According to rev-vdW-DF2, AgSb2S4 (space group R-3m) has an atomic volume of 22 Å^3/atom.

At the PBEsol level, ZrMgNa<sub>2</sub>SeS<sub>3</sub> (space group #1) shows an atomic volume of 20 Å^3/atom.

At the r2SCAN level, digallium pentatelluride (space group #87) shows an average electron effective mass of 0.21 m_0.

According to GLLB-SC, ZrPtPb (space group F-43m) has an average electron effective mass of 0.61 m_0.

According to MACE-MPA-0 (machine-learned potential), Al<sub>2</sub>CuNi<sub>3</sub> (space group #156) ((11-20) biaxial strain, ε = -2.4%) has a strain energy per atom of 11.78 meV per atom and an avg. in-plane stress (+ = tension) of -6.481 GPa.

According to GAM, BiLuLa<sub>3</sub>Sb<sub>3</sub> (space group #38) has an atomic volume of 36 Å^3/atom.

According to r2SCAN+SOC, Sn<sub>6</sub>InCu (space group #148) (-3.6% strain along the [1-100] axis, no transverse cell relaxation) has a D(E) averaged from about 0.2 eV below to about 0.2 eV above E<sub>F</sub> of 0.466 states/eV per atom.

According to TASK, Cd3Zn3S2Se4 (space group P3m1) has an average electron effective mass of 0.19 m_0.

At the PBEsol level, UAsTe (space group #129) (+4.5% equibiaxial strain in (001), other strain components zero) shows a lowest ω<sub>opt</sub>(Γ) (< 0 if imaginary) of 45.63 1/cm.

At the HSE06+D3(BJ) level, tantalum disulfide (space group #205) (remark: doubtful: it includes the strain energy of another functional's geometry) shows an energy difference ΔE with respect to the P-6m2 phase of 471.9 meV per atom.

At the r2SCAN level, dimolybdenum nitride (space group #141) (shear strain of +2.4% between the [110] and [001] directions) shows an average nearest-neighbour interatomic distance of 2.093 Å, a shortest N–neighbor distance in the first coordination shell of 2.093 Å and a maximum distance from N to its first-shell neighbors of 2.134 Å.

At the LDA+SOC level, CTe<sub>14</sub> (space group #166) shows an average electron effective mass of 0.16 m_0.

According to LDA, iron chromium sulfide (space group #227) has a D(E) averaged from about 0.4 eV below to about 0.4 eV above E<sub>F</sub> of 0.619 states/eV per atom, a spin polarization P close to the Fermi level of 71.83 % and a largest single-site spin moment (m<sub>max</sub>) of 2.590 μ_B. As measured, it has an ordered moment of 4.2 μB (powder, for Fe, neutron diffraction).

According to PBEsol, FePb<sub>2</sub>SbO<sub>6</sub> (space group #225) (remark: not the ground state) has a largest single-site spin moment (m<sub>max</sub>) of 3.955 μ_B.

According to LDA, Mo<sub>2</sub>O<sub>2</sub>ICl<sub>7</sub> (space group #1) (pressurized to 1 GPa) has a calculated bandgap of 0.6 eV.

According to rVV10, Ca2CoO3Br (space group P4/nmm) has a lowest ω<sub>opt</sub>(Γ) (< 0 if imaginary) of 46.59 1/cm.

At the HSE06+D3(BJ) level, C<sub>4</sub>H<sub>4</sub>Cl<sub>2</sub>HgN<sub>2</sub> (space group #15) (remark: doubtful) shows a hole effective mass (harmonic mean over directions) of 1.464 m_0.

According to PET-MAD-S 1.6 (machine-learned potential), In4GaAlP6 (space group Cm, No. 8) has an isotropic shear modulus μ (Hill approximation) of 36.41 GPa, a VRH Young's modulus of 92.92 GPa, an isotropic Poisson ratio (VRH) of 0.276, an empirical-model Hv of 5.498 GPa, an isotropic aggregate V<sub>P</sub> of 5.226 km/s and a transverse wave speed c<sub>T</sub> in a polycrystalline solid of 2.906 km/s.

At the r2SCAN level, Au<sub>5</sub>Ir (space group #12) shows a D(E) averaged from about 0.2 eV below to about 0.2 eV above E<sub>F</sub> of 0.423 states/eV per atom, a spin polarization P close to the Fermi level of -10.39 % and a largest single-site spin moment (m<sub>max</sub>) of 0.656 μ_B.

According to PBEsol, Ag<sub>2</sub>KPCl<sub>6</sub> (space group #146) has a density of 3.069 g/cm³, an average nearest-neighbour interatomic distance of 2.430 Å, a lattice parameter a of 6.860 Å, a cell parameter along the c axis of 19.86 Å and an average of the 6 shortest interatomic distances from the P site of 2.477 Å.

According to r2SCAN+rVV10, C<sub>10</sub>H<sub>8</sub>Br<sub>2</sub>F<sub>2</sub>N<sub>2</sub>Pd (space group #2) has a calculated bandgap of 2.6 eV.

At the vdW-DF-C09 level, AuRu<sub>4</sub>Ta (space group #216) (at the lattice parameters of TaFe<sub>4</sub>Au) shows a D(E) averaged from about 0.2 eV below to about 0.2 eV above E<sub>F</sub> of 1.008 states/eV per atom.

According to SCAN, Ti<sub>2</sub>N<sub>2</sub>Se (space group #194) has an atomic volume of 13 Å^3/atom.

According to r2SCAN, GdMnRuGe2 (space group I-4m2) (+3% biaxial strain in the (001) plane, other dimensions held) has a magnetization M of 0.9 Bohr magnetons per atom.

At the r2SCAN level, CoPd2NiGe8 (space group C2) shows a D(E) averaged from about 0.4 eV below to about 0.4 eV above E<sub>F</sub> of 0.344 states/eV per atom.

At the SevenNet-l3i5 (machine-learned potential) level, Rh<sub>2</sub>MnZr (space group #123) shows an enthalpy of formation of -0.6 eV per atom.

At the MVS level, VPb<sub>2</sub>O<sub>4</sub> (space group #139) shows a D(E) averaged from about 0.2 eV below to about 0.2 eV above E<sub>F</sub> of 0.245 states/eV per atom, a spin polarization P close to the Fermi level of 99.30 % and a largest single-site spin moment (m<sub>max</sub>) of 1.061 μ_B.

At the HSE06 level, BaAg2Ge3 (space group P6/mmm) (remark: doubtful: the k-mesh, or the interpolation on it, may be too coarse) shows a D(E) averaged from about 0.2 eV below to about 0.2 eV above E<sub>F</sub> of 0.276 states/eV per atom.

At the r2SCAN level, Fe<sub>2</sub>K<sub>6</sub>O<sub>5</sub> (space group #8) (+1.6% strain along the [001] axis, no transverse cell relaxation) shows an average electron effective mass of 0.94 m_0.

At the HSE06+D3(BJ) level, VBiSe<sub>4</sub> (space group #12) (at the lattice parameters of BiTaSe<sub>4</sub>) shows a magnetization M of 0.1 Bohr magnetons per atom.

At the LDA level, Zn<sub>2</sub>MgO<sub>3</sub> (space group #119) ((110) biaxial strain, ε = +2%) shows a calculated bandgap of 1.3 eV. In experiments on Zn2MgO3 (alloy, P63mc), the band gap is 3.99 eV (film, optical transmission).

According to HISS, Ga<sub>5</sub>Ru<sub>2</sub>Sr (space group #71) has a D(E) averaged from about 0.2 eV below to about 0.2 eV above E<sub>F</sub> of 0.396 states/eV per atom.